Computed values

We ran SevenNet-0 (machine-learned potential) on CuSbSe3Sn [#11] (remark: doubtful: it relaxed to a cell whose proportions differ from the given one's by over 8%) and found that its formation enthalpy is -0.28 eV per atom.
When a two-dimensional crystal of S4Sb6Te5 [#12] (1 layer) is calculated with PET-MAD-S 1.6+D3(BJ) (machine-learned potential), the formation enthalpy is -0.12 eV per atom.
We ran r²SCAN+D3(BJ) on a two-dimensional crystal of MoSSe3W [#26] (1 layer) and found that its formation enthalpy is -0.68 eV per atom.
When Ag2GeS3 [#9] is calculated with r2SCAN, the formation enthalpy is -0.30 eV per atom. Experimentally, Ag2GeS3 (Cmc21) has a formation enthalpy of -198 kJ/mol (298 K, EMF).
When Na4NbSe6Ta3Te2 [#8] is calculated with SevenNet-l3i5 (machine-learned potential), the formation enthalpy is -0.84 eV per atom.
We ran PBEsol on Ga4V2Zr [#139] and found that its formation enthalpy is -0.46 eV per atom.
We ran PET-OMat-S (machine-learned potential) on Ti13Ni2 [P-1] and found that its formation enthalpy is -0.08 eV per atom.
When TiTaIn2 [P4/mmm] is calculated with r²SCAN-L (remark: doubtful: it includes the strain energy of another functional's geometry), the formation enthalpy is 0.00 eV per atom.
We ran r²SCAN+SOC on Cu3Au-type MgPt3 and found that its formation enthalpy is -0.59 eV per atom. In experiments on MgPt3 (Pm-3m), the formation enthalpy is -178 kJ/mol (powder, 298 K, solution calorimetry in tin).
We ran PBEsol on Ge3NbTa4 [#140] and found that its formation enthalpy is -0.44 eV per atom.
We ran PBEsol on FeB-type titanium monoboride and found that its formation enthalpy is -0.89 eV per atom. In experiments on TiB (Pnma), the formation enthalpy is -160.2 kJ/mol (orthorhombic, 298 K).
We ran PET-OMAD-S (machine-learned potential) on LaP2Rh2 [#139] and found that its formation enthalpy is -1.18 eV per atom.
When LaMn12 [#139] is calculated with MACE-MPA-0 (machine-learned potential), the formation enthalpy is -0.01 eV per atom.
We ran MS2 on scheelite-type calcium molybdate (remark: doubtful: it includes the strain energy of another functional's geometry) and found that its formation enthalpy is -2.55 eV per atom. When it is measured, the formation enthalpy is -1541.4 kJ/mol (single crystal, 298 K).
When Br3Cl2Cs2GeI [#8] is calculated with LDA (remark: doubtful: it includes the strain energy of another functional's geometry), the formation enthalpy is -1.43 eV per atom.
When CuPSe [#62] is calculated with PBEsol, the formation enthalpy is -0.14 eV per atom.
We ran rMS-RPBEl on GaRh3Sc2 [#164] (remark: doubtful: it includes the strain energy of another functional's geometry) and found that its formation enthalpy is -0.98 eV per atom.
We ran r2SCAN on ClGeI3Rb2 [#71] and found that its formation enthalpy is -1.35 eV per atom.
When CoNiTiZn [#119] is calculated with r²SCAN+rVV10, the formation enthalpy is -0.34 eV per atom.
We ran MACE-MPA-0+D3(BJ) (machine-learned potential) on Sb6Se4Te5 [#12] and found that its formation enthalpy is -0.20 eV per atom.
When BiCuSe3Sr [#11] is calculated with PET-OMat-S+D3(BJ) (machine-learned potential), the formation enthalpy is -0.86 eV per atom.
When Ca3Hf4Sb8Sr [#166] is calculated with LDA (remark: doubtful: it includes the strain energy of another functional's geometry), the formation enthalpy is -0.78 eV per atom.
We ran PBEsol on Ge3Pd5Pt [#38] and found that its formation enthalpy is -0.56 eV per atom.
We ran r²SCAN+D3(BJ) on AgSi2SrZn [#119] and found that its formation enthalpy is -0.36 eV per atom.
When Rh3Pd [I4/mmm] is calculated with r²SCAN+rVV10 (remark: doubtful: it includes the strain energy of another functional's geometry), the formation enthalpy is 0.08 eV per atom.
We ran PBEsol on scandium arsenate [#63] and found that its formation enthalpy is -2.29 eV per atom.
When Au2Sc3Zn4 [#12] is calculated with r2SCAN, the formation enthalpy is -0.59 eV per atom.
When Mg2S3SeZn2 [#123] is calculated with AM05, the formation enthalpy is -0.88 eV per atom.
When Zr4AsSe5 [C2/m] is calculated with r2SCAN, the formation enthalpy is -1.51 eV per atom.
When Ta2Pt2SiGe [Pmn21] is calculated with SevenNet-0 (machine-learned potential), the formation enthalpy is -0.63 eV per atom.
When CaScSb [I4/mmm] is calculated with PBEsol, the formation enthalpy is -0.87 eV per atom.
When Al3As3GaSb [#156] is calculated with LDA (remark: doubtful: it includes the strain energy of another functional's geometry), the formation enthalpy is -0.34 eV per atom.